CsGdZnTe3 (Cmcm): calculated and measured properties

Band gap
- calculated, PBE0: 2.87 eV
- calculated, revPBE+D3: 0.97 eV
- calculated, DFT-PBE: 0.95 eV
- calculated, DFT-PBEsol: 0.93 eV
- calculated, DFT-r2SCAN: 1.77 eV
- calculated, HISS, on the r2SCAN+rVV10 structure: 2.36 eV
- calculated, LC-ωPBE, on the r2SCAN+rVV10 structure: 6.42 eV
- calculated, revPBE: 0.94 eV
- calculated, RPBE: 0.93 eV
- calculated, DFT (LDA): 0.90 eV
- calculated, TASK, on the r2SCAN+rVV10 structure: 2.32 eV
- calculated, LAK: 1.90 eV
- calculated, DFT-HSE06: 2.11 eV
- calculated, B3LYP: 2.65 eV
- measured: 2.12 eV (orthorhombic, approximate)

Volume
- calculated, revPBE: 40.36 Å³/atom
- calculated, r2SCANh: 37.42 Å³/atom
- calculated, PBE0: 37.78 Å³/atom
- calculated, rVV10: 36.8 Å³/atom
- calculated, PBE+D3: 35.36 Å³/atom
- calculated, BLYP: 41.57 Å³/atom
- calculated, HSEsol: 35.89 Å³/atom
- calculated, DFT-PBE: 38.2 Å³/atom
- calculated, LAK: 38.76 Å³/atom
- calculated, DFT-PBEsol: 35.35 Å³/atom
- calculated, DFT-r2SCAN: 37.4 Å³/atom
- calculated, DFT-HSE06: 37.8 Å³/atom
- calculated, vdW-DF2: 40.33 Å³/atom
- calculated, DFT (LDA): 33.57 Å³/atom
- measured: 35.98 Å³/atom (153 K, diffraction)

Density
- calculated, r2SCAN+rVV10: 5.68 g/cm³
- calculated, DFT-HSE06: 5.41 g/cm³
- calculated, DFT-PBE: 5.35 g/cm³
- calculated, DFT-r2SCAN: 5.46 g/cm³
- measured: 5.679 g/cm³ (orthorhombic, 153 K, calculated from X-ray cell)